We ran PET-OMat-S (machine-learned potential) on EuZn3 [Fm-3m] and found that its volume is 19.7 Å³ per atom. When Ca3CdF8 [Pm-3m] is calculated with GGA-PBE, the volume is 14.0 Å³ per atom. We ran GGA-PBEsol on FeCoNi2 [R-3m] and found that its volume is 10.6 Å³ per atom. When WPI [P-6m2] (at 1 GPa) is calculated with r²SCAN+rVV10, the volume is 20.2 Å³ per atom. When AlAs (F-43m) at ambient pressure is measured, the volume is 22.67 Å³/atom (diffraction). When AlAs (at 2 GPa) is calculated with GGA-PBE, the volume is 22.9 Å³ per atom. When Sr3ZrTi2O9 [P-3m1] (-1.5% uniaxial strain along [0001]) is calculated with DFT-LDA, the volume is 12.2 Å³ per atom. When Cu3VSeS3 [R3m] (+0.75% biaxial strain in the (0001) plane) is calculated with SevenNet-l3i5 (machine-learned potential), the volume is 20.6 Å³ per atom. When Mg4Zn3O7 [R-3m] (+0.75% uniaxial strain along [0001]) is calculated with MACE-MPA-0 (machine-learned potential), the volume is 9.9 Å³ per atom.